Calculated properties

1. MnB2 (No. 191): GGA-PBE (remark: not the ground state) density of states within about 0.2 eV of the Fermi energy 0.317 states/eV per atom, average Fermi velocity 4.838 10⁵ m/s, spin polarization P close to the Fermi level 0.21 %, maximum spin magnetic moment on a single atom 1.790 Bohr magnetons; vs measured: ordered moment = 2.6 μB (powder, for Mn, neutron diffraction)
2. Fe2Pt (No. 155): optB86b-vdW density of states within about 0.2 eV of the Fermi energy 1.068 states/eV per atom, spin polarization P close to the Fermi level -52.18 %, maximum spin magnetic moment on a single atom 2.679 Bohr magnetons